Computed values

r2SCAN0 run on rhombohedral Cs₂KLaCl₆ (R3̄) finished: heat of formation = -2.54 eV per atom
r²SCAN run on monoclinic LaBiCu₂S₄ (Pc) finished: heat of formation = -0.99 eV per atom
r²SCAN run on Tl2UTcO6 (Fm-3m) finished: heat of formation = -2.04 eV per atom
r2SCAN+rVV10 run on trigonal SrGaCl (P3̄m1) finished: heat of formation = -1.67 eV per atom
r²SCAN run on CaTiSiO5 (C2/c) finished: heat of formation = -3.32 eV per atom [expt.: CaTiSiO5 (sphene): formation enthalpy = -619 kcal/mol]
r2SCAN+rVV10 run on orthorhombic Na₂LaGdTe₄ (Cccm) finished: heat of formation = -1.57 eV per atom
GGA-PBE run on L12 YPd₃ (Pm3̄m) finished: heat of formation = -0.86 eV per atom [expt.: formation enthalpy = -316 kJ/mol (direct synthesis calorimetry)]
GGA-PBEsol run on Rb2DyCuSe3 (R-3m) finished: heat of formation = -1.27 eV per atom
r²SCAN run on tetragonal MnCo₂ (P4/mmm) finished: heat of formation = -0.12 eV per atom
r2SCAN+U run on FeO (Cccm) finished: heat of formation = -1.36 eV per atom [expt.: FeO (wuestite, Fm-3m): formation enthalpy = -272.04 kJ/mol, or -1.4098 eV/atom (298.15 K)]
r²SCAN run on rhombohedral TiNiSi (R3m) finished: heat of formation = -0.81 eV per atom
r²SCAN run on TaWRe (P4mm) finished: heat of formation = -0.32 eV per atom
r²SCAN run on hexagonal Rb₂OsNbO₆ (P6̄m2) finished: heat of formation = -2.02 eV per atom
GGA-PBE run on Heusler Fe₂MnAl (Fm3̄m) finished: heat of formation = -0.19 eV per atom
r2SCAN+D4 run on trigonal Ti₂PtBi₂ (P3̄m1), spin-unpolarized finished: heat of formation = -0.20 eV per atom
r²SCAN run on monoclinic chromium monosulfide (C2/c) finished: heat of formation = -0.88 eV per atom [expt.: formation enthalpy = -155.6 kJ/mol (monoclinic, 298 K)]
r²SCAN run on monoclinic BaTiVF₇ (Cc) finished: heat of formation = -3.65 eV per atom
r2SCAN+rVV10 run on Rb2Mo6Se3S3 (P-6) finished: heat of formation = -0.89 eV per atom
r²SCAN run on orthorhombic PaRuSb (Pnma) finished: heat of formation = -0.74 eV per atom
r²SCAN run on Mg3Mn3V2S8 (P-3m1) finished: heat of formation = -1.32 eV per atom
r2SCAN+U run on triclinic CoRhF₆ (P1̄) finished: heat of formation = -1.98 eV per atom
r2SCAN+rVV10 run on CsAg2Bi (I41/amd) finished: heat of formation = -0.01 eV per atom
r²SCAN run on hexagonal Mn₃Ir₃BeGe₂ (P6̄2m) finished: heat of formation = -0.47 eV per atom
GGA-PBE run on EuMgF4 (Cmc21) finished: heat of formation = -3.62 eV per atom